DFT results

CuAu-ordered GaP0.5As0.5 (P-4m2), neutral interstitial O, 32-atom cell, from the pure elements by DFT (LDA) → defect formation energy -1.83 eV
1T-PtTe2 (11-20), 8.1 Å film by DFT (PBEsol) → surface energy 0.89 J/m²
GeBiSbTe4 (R3m), sheet, 2 layers by DFT (PBE) (remark: doubtful) → electron affinity 5.05 eV
TaTi (110) (Pm-3m), 4.6 Å film by DFT (PBE) → density of states within about 0.2 eV of the Fermi level 1.558 states/eV per atom
TiMo (Cmmm) by DFT (PBEsol) → density of states within about 0.2 eV of the Fermi level 1.164 states/eV per atom, mean Fermi velocity 4.559 10⁵ m/s
rhombohedral NaNbO3 (11-20) (R3c), 10.8 Å film by MACE-MPA-0 (machine-learned potential) → surface energy 0.82 J/m²
hexagonal close-packed Al (10-10), 12.4 Å film by PET-OMat-S (machine-learned potential) → surface energy 0.73 J/m² [experimental value: Al (Fm-3m): mean surface energy 0.98 J/m² (solid-vapor surface)]
KSnAs (10-10) (P6_3mc), 10.7 Å film by rev-vdW-DF2 → surface energy 0.66 J/m²
IrPtSi2 (010) (P2_1/m), 7.1 Å film by optB88-vdW → density of states within about 0.2 eV of the Fermi level 0.456 states/eV per atom
NbWMo (P3m1), Ag at the Mo position, 11.1% Ag by DFT (r2SCAN) → density of states within about 0.4 eV of the Fermi level 0.603 states/eV per atom
W2Mo2Se7Te (Pm), neutral Se-on-W antisite defect (next to 5 Se and 1 Te), 24-atom cell by DFT (LDA) → net spin moment of the cell 0.029 μB, largest spin moment on one atom 0.008 μB
K3Mn2Cl7 (I4/mmm), neutral missing Cl atom (site 3 of 3), 24-atom cell, from the pure elements by DFT (PBE) → defect formation energy 3.16 eV
AgCu2Al3O6 (100) (C2/m), 19.4 Å film by PBE+D3 (remark: doubtful) → electron affinity 4.92 eV
Ca2SnO4 (Pbam) by DFT (PBEsol) → volume 13.0 Å³ per atom [experimental value: volume 13.02 Å³/atom (diffraction)]
MgGeO3 ilmenite (10-11), 8.2 Å film by DFT (r2SCAN) (remark: doubtful: it includes the strain energy of another functional's geometry) → surface energy 1.88 J/m²
LiZn (110) (Pm-3m), 17.2 Å film by DFT (PBE) → density of states within about 0.2 eV of the Fermi level 0.344 states/eV per atom
Ga-I, neutral interstitial Ga, 32-atom cell, from the pure elements by DFT (PBE) (remark: doubtful) → defect formation energy 0.95 eV
Zr3TaC4 (Pm-3m) by r²SCAN+D3(BJ)-ATM → bulk modulus 261 GPa
Hf3CN2 (010) (Immm), 6.9 Å film by DFT (PBEsol) (remark: doubtful: it includes the strain energy of another functional's geometry) → surface energy 1.92 J/m²
Cd3HgS3Se (P3m1), neutral missing Hg atom, 32-atom cell, from the pure elements by DFT (PBEsol) (remark: doubtful) → defect formation energy 2.52 eV
KO4Br (001) (I4_1/a), 6.5 Å film by RPBE → ionization potential 7.16 eV
zinc-blende GaAs, neutral missing As atom, 32-atom cell, As-rich by DFT (r2SCAN) (remark: doubtful: it includes the strain energy of another functional's geometry) → defect formation energy 4.09 eV
Zr2TiPtSi4 (Pm), neutral missing Si atom (next to 2 Pt, 2 Si, 2 Ti and 3 Zr), 32-atom cell by DFT (r2SCAN) → mean outward shift of the defect site's first shell of neighbours -0.056 Å, largest shift of a host atom 0.174 Å
NbC (I4/mmm), neutral missing C atom, under +1.6% of biaxial strain in the (001) plane, 32-atom cell, Nb-rich by PET-OMAD-S (machine-learned potential) → defect formation energy -1.30 eV